Calculated properties

We ran an independent-particle absorption spectrum (r2SCAN, shifted to HSE06's gap) on Al2O5Sr2 (Pbca, No. 61) (gap: HSE06, wavelength: 589, thickness: 500) and found that its calculated absorption onset offset E_onset − E_g is 0.39 eV, its n at 589 nm is 1.73 and its birefringence Δn at 589 nm is 0.019.
We ran r²SCAN on Ti3AlO (Cmcm) and found that its clean-limit λ_L (r2SCAN, SOC-corrected where applicable) is 77 nm, its r2SCAN superconducting coherence length in the clean limit, including any spin-orbit correction is 687 nm, its λ_ep⟨(ħω)²⟩ in r²SCAN, including any correction for spin–orbit coupling is 366 meV² and its logarithmic average phonon frequency ω_log is 24.9 meV.
When AsBeNa (P6_3/mmc, No. 194) is calculated with r²SCAN, the G-modulus is 38 GPa and the Young's modulus of elasticity is 89 GPa.
We ran r²SCAN on HfNiZr2 (Cmcm, No. 63) and found that its theoretical density is 8.88 g/cm³, its energy above the convex hull of competing phases is 21 meV per atom, its cohesive energy (E_coh) is 5.83 eV/atom and its DOS at E_F is 1.09 per eV per atom.
We ran r2SCAN+rVV10 on the (111) F2IO2Rb surface (Pca2_1, No. 29) (remark: perhaps lowered by a distortion) and found that its surface energy γ is 0.38 J/m2.
When CdInCrS4 (Imma) is calculated with PBEsol+U, on the structure from r2SCAN, the high-frequency dielectric constant is 8.29.
When La2Ni2O5 (C2/c, No. 15) is calculated with Boltzmann equation in r2SCAN+U (remark: without scattering by spins), the ratio of the largest to the smallest principal lattice thermal conductivity at 300 K in r2SCAN with a Hubbard U correction is 1.39, the lowest directional κ_L at 300 K (r²SCAN+U) is 2.44 W/(m K) and the average lattice thermal conductivity at 300 K from the Boltzmann transport equation with r2SCAN+U is 2.94 W/(m K).
We ran r²SCAN on Y2Se2S (Immm) and found that its aa component of the lattice thermal conductivity tensor at 300 K (BTE with r2SCAN force constants) is 10.01 W/(m K), its lattice thermal conductivity along the b axis at 300 K (BTE, r2SCAN) is 8.43 W/(m K), its phonon thermal conductivity along the c axis at 300 K from r2SCAN Boltzmann transport calculations is 4.32 W/(m K), its phonon mean free path at which the normalized cumulative κ_L reaches 0.5 (BTE with r2SCAN, T = 300 K) is 40.4 nm, its directionally averaged lattice thermal conductivity κ_l at 300 K for a monoisotopic composition (Peierls–Boltzmann equation, r2SCAN) is 7.70 W/(m K) and its fractional four-phonon contribution to the inverse lifetime of heat-carrying phonons at 300 K from Boltzmann transport theory at the r2SCAN level is 7.3 %.
We ran AMSET without the carriers' screening of phonons (r2SCAN's bands fitted to HSE06's, with spin-orbit coupling) on ordered CuGa0.5Al0.5Te2 (I-4, No. 82) and found that its Fröhlich scattering fraction for holes in the impurity-free crystal at 600 K is 91 %, its AMSET peak σS² along the most favorable axis divided by σS² along the least favorable axis at equal p-type doping and 600 K is 1.0, its peak thermoelectric power factor (PF) for holes along the most favorable axis calculated with AMSET at 600 K is 26.8 μW/(cm K²), its AMSET-predicted p-type electrical conductivity at a carrier density of 10¹⁹ cm⁻³ and T = 600 K is 101 S/cm and its hole drift mobility μ computed using AMSET at a carrier density of 10¹⁹ cm⁻³ and 600 K is 63 cm²/(V s).
We ran phonons alone in PBEsol, with the spins held in order, at 300 K on FeCo3Ge (R3m) and found that its phonon contribution to the electrical resistivity at 300 K is 8.78 uOhm cm and its electron mean free path due to electron-phonon scattering at 300 K is 16.2 nm.
We ran r2SCAN+DMFT at 600 K with no U on the anions, paramagnetic, at long wavelengths on FOTi (P4_2/m, No. 84) (double counting: following, bands: r2scan, kelvin: 600, wavelength: 5000) and found that its n(ω→0) from DMFT is 2.03.
We ran r²SCAN on RuIr4 (I4/m) and found that its V/N is 14.1 Å³/atom.
Experiment gives CuRh2O4 (I41/amd) a volume of 10.76 Å³/atom (295 K, diffraction). When CuRh2O4 (I41/amd) is calculated with r²SCAN, the V/N is 10.9 Å³/atom.
We ran r²SCAN on Gd2Sn2O7 (Fd-3m) and found that its V/N is 13.1 Å³/atom.
We ran PBEsol, with HSE06's band energies on rh-In2O3 and found that its share of electron resistivity from LA and TA phonon scattering (nearest 5%) is 0.00 %, its electron momentum scattering time is 60 fs, its μ_n from full matrix elements, maximum over axes is 510 cm²/(V s), its magnitude of the thermoelectric power α for electron doping of 10¹⁸ cm⁻³ within that model is 240 μV/K, its n-type density-of-states effective mass from HSE06 bands is 0.21 m0 and its acoustic-phonon contribution to the hole resistivity, to the nearest 5% is 5 %.
When Cu2FeI4 (I-42m, No. 121) (temperature: 300) is calculated with Boltzmann equation in the hybrid HSE06, the mean ratio of phonon linewidth to phonon frequency at 300 K from the Boltzmann equation with HSE06 force constants is 3.85 % and the ratio of coherences' conductivity κ_C to total lattice thermal conductivity at 300 K (Boltzmann equation, HSE06) is 4.11 %.
We ran r²SCAN on the (10-17) Ga3Ni4Sc2 surface (R-3m, No. 166) and found that its surface energy γ is 1.47 J/m2.
When AlO3V (R-3, No. 148) (temperature: 300, mass of: V, mass: 27.0) is calculated with Boltzmann equation in the hybrid HSE06, with V's mass set to 27 (remark: without scattering by spins), the direction-averaged lattice thermal conductivity κ_lat at 300 K from the HSE06 phonon BTE with one element's atomic mass altered is 25.53 W/(m K), the largest eigenvalue of the κ_l tensor at 300 K (Peierls–Boltzmann equation, HSE06, mass of one species rescaled) is 25.95 W/(m K), the lattice thermal conductivity along the least conductive direction at 300 K (BTE, HSE06, atomic mass of one element changed) is 25.08 W/(m K), the phonon thermal conductivity anisotropy (highest/lowest direction) at 300 K from the Boltzmann equation in HSE06, with mass substitution on one element is 1.03, the isotopically pure κ_lat at 300 K (orientational average, phonon BTE, HSE06, mass substitution on one element) is 25.56 W/(m K) and the a-axis lattice thermal conductivity at 300 K (BTE, HSE06, atomic mass of one element modified) is 25.36 W/(m K).
We ran r²SCAN on O6VY3 (R-3, No. 148) and found that its calculated Kane parameter E_p for the transition across the lowest direct bandgap is 0.00 eV.
When AgSiY (P-62m, No. 189) is calculated with r²SCAN, the bulk elastic modulus is 94 GPa.
When CaIn2O4 (P21/c) is calculated with r2SCANh, of the electrons alone, at long wavelengths, the n_max − n_min is 0.039 and the refractive index (RI) is 1.980.
When 2H-S2Ta (wavelength: 800, thickness: 10) is calculated with r²SCAN, the a* (+ red, − green) is 3, the CIE 1976 colour parameter b* is -8, the C* is 9, the flat-surface absorptance averaged over the solar spectrum is 70 %, the light transmittance τ_v of a layer of thickness 10 nm under daylight illumination is 73 % and the hyperbolic window width ΔE is 0.65 eV.
We ran an index that was given by hand on AuBaNSr (Cmcm, No. 63) (gap: HSE06, wavelength: 193, period: 100, width: 30, height: 150) (remark: with an index that was given by hand) and found that its wire-grid PER at 193 nm is 20.5 dB, its optical transmission through the wire-grid polarizer (WGP) at 193 nm is 29 %, its thin-film refractive index (n) at λ = 193 nm is 1.70 and its film extinction coefficient at 193 nm is 1.18.
When AgCu2PS4 (I-42m, No. 121) is calculated with HSE, the frequency of the highest optical mode at Γ calculated with the HSE06 hybrid functional, neglecting LO–TO splitting is 513 1/cm, the maximum IR mode intensity calculated with HSE06 is 1027 km/mol per formula unit, the volume-normalized sum of all IR mode intensities calculated with HSE06 is 12.83 km/mol per Å³, the HSE06 IR intensity ratio I_max/ΣI is 53 % and the strongest IR-active phonon frequency from the HSE06 hybrid functional is 510 1/cm.